Simulation summary

Task: estimate the hybrid DFT (HSE06) result for Dy2S5Zr (#62) (remark: 4f levels left out).
Answer: theoretical least direct gap 2.01 eV and theoretical band gap with spin-orbit coupling 1.98 eV

Q: What does hybrid DFT (HSE06) give for Nd(HCO2)(SO4)·H2O (#76) (remark: 4f levels left out)?
A: The theoretical least direct gap is 6.60 eV and the theoretical band gap with spin-orbit coupling is 6.56 eV.

Task: estimate the hybrid DFT (HSE06) result for Er3GaS6 (#36) (remark: 4f levels left out).
Answer: theoretical least direct gap 3.10 eV and theoretical band gap with spin-orbit coupling 3.07 eV
Experiment gives it a band gap of 3.08 eV (powder, optical absorption edge).

Task: estimate the r2SCANh result for K2CuSb (Cmcm).
Answer: theoretical least direct gap 2.01 eV, density 3.36 g/cm³ and energy above competing phases -7 meV/atom

Task: estimate the hybrid DFT (HSE06) result for C4N6 (Cmce).
Answer: theoretical least direct gap 2.99 eV

Task: estimate the hybrid DFT (HSE06) result for BaN2Zr (#129).
Answer: theoretical least direct gap 2.10 eV, theoretical band gap with spin-orbit coupling 2.04 eV, density 5.88 g/cm³ and energy above competing phases -135 meV/atom
When it is measured, the smallest direct gap is 1.99 eV (298 K, diffuse reflectance) and the band gap is 1.97 eV (polycrystal, optical absorption edge).

Q: What does hybrid DFT (HSE06) give for BiSe2Tl (#166)?
A: The theoretical least direct gap is 0.60 eV.

Q: What does hybrid DFT (HSE06) give for Cl9K2Nb3 (#12)?
A: The theoretical least direct gap is 1.56 eV.